Computed values

trigonal InGa2BN4 (space group P3m1) by PET-OMat-S (machine-learned potential) => V/N 11.3 Å³ per atom
trigonal Nb5Mn5Si6 (space group P31m), pressure: 6 GPa by PET-OMat-S (machine-learned potential) => V/N 14.0 Å³ per atom
trigonal In2AlP3 (space group P3m1) by DFT (PBEsol) => V/N 23.7 Å³ per atom
trigonal GaAlAsSb (space group P3m1), uniaxially strained by -1.6% along [0001] by PET-OMAD-S (machine-learned potential) => V/N 25.4 Å³ per atom
rhombohedral SnRuAs2 (space group R3m), pressure: 0.5 GPa by MACE-MPA-0 (machine-learned potential) => V/N 23.3 Å³ per atom
monoclinic Au2CuSn (space group C2/m), pressure: 0.5 GPa by rSCAN => V/N 17.9 Å³ per atom
Co3NiSi8 (space group C2/m), -1.5% biaxial strain in the (100) plane by DFT (PBE) => V/N 12.7 Å³ per atom
tetragonal TiVAl2 (space group P4/mmm) by DFT (r2SCAN) => V/N 15.0 Å³ per atom
Fe2Se3O9 (space group P63/m), +3% uniaxial strain along [0001] by DFT (PBEsol) (remark: not the ground state) => V/N 14.4 Å³ per atom [measured: unstrained Fe2Se3O9 (P63/m): volume 14.04 Å³/atom (293 K, diffraction)]
211 MAX phase Nb2CAl by SevenNet-0 (machine-learned potential) => V/N 14.8 Å³ per atom
hexagonal NbWIr6 (space group P-6m2), uniaxially strained by +2% along [0001] by CHGNet 0.3.0 (machine-learned potential) => V/N 15.0 Å³ per atom
monoclinic Zr3CN2 (space group C2/m), C2/m ordering, 50% unlike pairs by PET-OMat-S (machine-learned potential) => V/N 12.5 Å³ per atom
CuAu-ordered AlGaAs2, (110) in-plane biaxial strain of +3% by DFT (PBE) => V/N 24.4 Å³ per atom
tetragonal AgCrTaO4 (space group P4322) by PBE+U => V/N 13.8 Å³ per atom
trigonal LaScO3 (space group P3m1) by DFT (LDA) => V/N 13.3 Å³ per atom [measured: LaScO3 (Pnma): volume 13.31 Å³/atom (diffraction)]
tetragonal AgAuSn (space group I4mm) by DFT (PBEsol) => V/N 19.3 Å³ per atom